Computed values

r²SCAN gives B$_2$OS$_5$Sc$_2$ in C2 a volume per atom of 17 Å3/atom. PBE+D3(BJ) gives GaInSe$_2$ in Cm a volume per atom of 27 Å3/atom. PET-OMat-S (machine-learned potential) predicts that Ag2InGaTe4 in I-4 has a volume per atom of 33 Å3/atom. PET-OMat-S (machine-learned potential) predicts that Fe$_3$La$_4$MnSi$_4$ in I-42m has a volume per atom of 20 Å3/atom. GGA-PBE predicts that wurtzite CSi has a volume per atom of 11 Å3/atom. As measured, it has a volume of 10.34 Å³/atom (diffraction). PET-OMat-S (machine-learned potential) gives AuGe$_2$Ru in Pmn2$_1$ a volume per atom of 17 Å3/atom. GGA-PBEsol gives BaPPd$_2$Sb in Cm a volume per atom of 23 Å3/atom. MACE-MPA-0 (machine-learned potential) predicts that Ba2SrCl6 in P-62m has a volume per atom of 29 Å3/atom. GGA-PBEsol gives wurtzite AlP in P63mc a volume per atom of 20 Å3/atom. PET-OMat-S (machine-learned potential) gives InGa2P2As in Imm2 a volume per atom of 24 Å3/atom. SevenNet-0 (machine-learned potential) predicts that Al$_2$HfNiTi$_3$Zr$_2$ in Amm2 has a volume per atom of 18 Å3/atom. PBE+D3(BJ)-ATM predicts that GaSb in I-4m2 has a volume per atom of 29 Å3/atom.